DFT results

PET-OMat-S+D3(BJ) (machine-learned potential) run on ScCsTe2 [R-3m, no. 166] finished: mean atomic volume = 35 Å3/atom
EAM (force field) run on AuAgPt6 [P4/mmm, no. 123], 2 + 2 superlattice finished: mean atomic volume = 15 Å3/atom
MS-B86bl run on TiTa [P4/nmm, no. 129], 4 + 4 superlattice finished: mean atomic volume = 18 Å3/atom
PET-OMat-S (machine-learned potential) run on CoGe [Pnma] finished: mean atomic volume = 13 Å3/atom
MS-PBEl run on D022 Al3Ta [I4/mmm, no. 139] finished: mean atomic volume = 16 Å3/atom [measured: volume = 15.75 Å³/atom (293 K, diffraction)]
GGA-PBEsol run on MoSnO4 [I4_1md, no. 109] finished: mean atomic volume = 12 Å3/atom
r²SCAN run on tetragonal GeP finished: mean atomic volume = 18 Å3/atom [measured: GeP (C2/m): volume = 20.75 Å³/atom (90 K, diffraction)]
HSE06 run on ordered YAgSi0.5Ge0.5 [P-6m2, no. 187], 1 + 1 superlattice finished: mean atomic volume = 21 Å3/atom
LDA run on PdNbTa [P4/mbm, no. 127], 1 + 1 superlattice finished: mean atomic volume = 17 Å3/atom
rigid-ion Morse (force field) run on rock salt ZnO [Fm-3m, no. 225] finished: mean atomic volume = 9 Å3/atom [measured: ZnO (P63mc): volume = 11.90 Å³/atom (298 K, diffraction)]
BEEF-vdW run on HfCo2SiGe [I4mm, no. 107], 1 + 1 superlattice finished: mean atomic volume = 14 Å3/atom
MACE-MPA-0 (machine-learned potential) run on ordered Ba0.5Sr0.5CuSi2 [C2/m, no. 12], 2 + 2 superlattice finished: mean atomic volume = 20 Å3/atom
r²SCAN run on A15 SnV3 [Pm-3n, no. 223] finished: mean atomic volume = 15 Å3/atom [measured: volume = 15.44 Å³/atom (diffraction)]
r²SCAN run on ordered Pd3Al0.5In0.5 [R-3m, no. 166], 2 + 2 superlattice finished: mean atomic volume = 15 Å3/atom
GGA-PBEsol run on Ni2In3 [P-3m1] finished: mean atomic volume = 17 Å3/atom [measured: volume = 17.65 Å³/atom (diffraction)]
SevenNet-0 (machine-learned potential) run on In4AgNi [P4/mbm, no. 127], 2 + 2 superlattice finished: mean atomic volume = 21 Å3/atom
GGA-PBEsol run on PbSnZr6 [P-3m1, no. 164], 2 + 2 superlattice finished: mean atomic volume = 22 Å3/atom
HSE06 run on Sn3Ge3S2Se2Te2 [Pmm2, no. 25], 1 + 1 superlattice finished: mean atomic volume = 27 Å3/atom
GGA-PBEsol run on Pb2Ag2La [I4/mmm, no. 139] finished: mean atomic volume = 26 Å3/atom
r²SCAN+rVV10 run on ordered Sn0.5Ge0.5S [Pmc2_1, no. 26], 3 + 3 superlattice finished: mean atomic volume = 23 Å3/atom
GGA-PBEsol run on A15 PdV3 [Pm-3n, no. 223] finished: mean atomic volume = 13 Å3/atom [measured: volume = 14.07 Å³/atom (diffraction)]
vdW-DF3-opt2 run on delafossite CoCuO2 [R-3m, no. 166] finished: mean atomic volume = 10 Å3/atom [measured: volume = 10.05 Å³/atom (diffraction)]
r²SCAN run on Zr2GaC [R3m] finished: mean atomic volume = 17 Å3/atom
MACE-MPA-0 (machine-learned potential) run on ordered PbCd0.5Hg0.5S1.5Se0.5 [R3m, no. 160], 2 + 2 superlattice finished: mean atomic volume = 25 Å3/atom